Simulation summary

compound & symmetry & system & functional & result & measured \\
\hline
TiRb2F6 & No. 164 & element: Ti & r²SCAN+U, harmonic & lowest ω_opt(Γ) (r2SCAN+U, < 0 if imaginary) 73 cm^-1; highest Γ-point phonon frequency without LO-TO splitting (r2SCAN+U) 595 cm^-1; lowest phonon frequency at cell-doubling wave vectors (r2SCAN+U, negative if imaginary) 52 cm^-1; lowest phonon frequency ω_min in r2SCAN+U (negative if imaginary, otherwise set to 0) 0 cm^-1; phonon ω_max (r2SCAN+U) 664 cm^-1; average phonon frequency (r2SCAN+U) 241 cm^-1 & - \\
CoB2O3F2 & No. 36 & - & harmonic phonons (r²SCAN+U+rVV10, with PBEsol+U's Born charges) & lowest ω_opt(Γ) (r2SCAN+U, < 0 if imaginary) 76 cm^-1; highest Γ-point phonon frequency without LO-TO splitting (r2SCAN+U) 1131 cm^-1; lowest phonon frequency at cell-doubling wave vectors (r2SCAN+U, negative if imaginary) 46 cm^-1; lowest phonon frequency ω_min in r2SCAN+U (negative if imaginary, otherwise set to 0) 0 cm^-1; phonon ω_max (r2SCAN+U) 1203 cm^-1; average phonon frequency (r2SCAN+U) 563 cm^-1 & - \\
UNiBa2O6 & No. 225 & - & harmonic phonons (r²SCAN+U, with PBE+U's Born charges) & lowest ω_opt(Γ) (r2SCAN+U, < 0 if imaginary) 59 cm^-1; highest Γ-point phonon frequency without LO-TO splitting (r2SCAN+U) 739 cm^-1; lowest phonon frequency at cell-doubling wave vectors (r2SCAN+U, negative if imaginary) 66 cm^-1; lowest phonon frequency ω_min in r2SCAN+U (negative if imaginary, otherwise set to 0) 0 cm^-1; phonon ω_max (r2SCAN+U) 739 cm^-1; average phonon frequency (r2SCAN+U) 268 cm^-1 & highest zone-centre phonon 743 cm⁻¹ (powder, Raman) \\
spinel TiCo2O4 & No. 227 & - & harmonic phonons (r²SCAN+U+rVV10, with PBEsol+U's Born charges) & lowest ω_opt(Γ) (r2SCAN+U, < 0 if imaginary) 136 cm^-1; highest Γ-point phonon frequency without LO-TO splitting (r2SCAN+U) 758 cm^-1; lowest phonon frequency at cell-doubling wave vectors (r2SCAN+U, negative if imaginary) 104 cm^-1; lowest phonon frequency ω_min in r2SCAN+U (negative if imaginary, otherwise set to 0) 0 cm^-1; phonon ω_max (r2SCAN+U) 790 cm^-1; average phonon frequency (r2SCAN+U) 355 cm^-1 & TiCo2O4 (alloy, Fd-3m): highest zone-centre phonon 701.8 cm⁻¹ (Raman) \\
CoLi2SiO4 & No. 121 & - & harmonic phonons (r²SCAN+U, with PBE+U's Born charges) & lowest ω_opt(Γ) (r2SCAN+U, < 0 if imaginary) 209 cm^-1; highest Γ-point phonon frequency without LO-TO splitting (r2SCAN+U) 881 cm^-1; lowest phonon frequency at cell-doubling wave vectors (r2SCAN+U, negative if imaginary) 111 cm^-1; lowest phonon frequency ω_min in r2SCAN+U (negative if imaginary, otherwise set to 0) 0 cm^-1; phonon ω_max (r2SCAN+U) 981 cm^-1; average phonon frequency (r2SCAN+U) 459 cm^-1 & - \\
V2O9P2F2 & No. 107 & - & r²SCAN+U, harmonic & lowest ω_opt(Γ) (r2SCAN+U, < 0 if imaginary) 35 cm^-1; highest Γ-point phonon frequency without LO-TO splitting (r2SCAN+U) 1146 cm^-1; lowest phonon frequency at cell-doubling wave vectors (r2SCAN+U, negative if imaginary) 34 cm^-1; lowest phonon frequency ω_min in r2SCAN+U (negative if imaginary, otherwise set to 0) 0 cm^-1; phonon ω_max (r2SCAN+U) 1193 cm^-1; average phonon frequency (r2SCAN+U) 477 cm^-1 & - \\
Al2VO8P & No. 18 & - & r²SCAN+U, harmonic & lowest ω_opt(Γ) (r2SCAN+U, < 0 if imaginary) -26 cm^-1; highest Γ-point phonon frequency without LO-TO splitting (r2SCAN+U) 1186 cm^-1; lowest phonon frequency at cell-doubling wave vectors (r2SCAN+U, negative if imaginary) -22 cm^-1; lowest phonon frequency ω_min in r2SCAN+U (negative if imaginary, otherwise set to 0) -26 cm^-1; phonon ω_max (r2SCAN+U) 1230 cm^-1 & - \\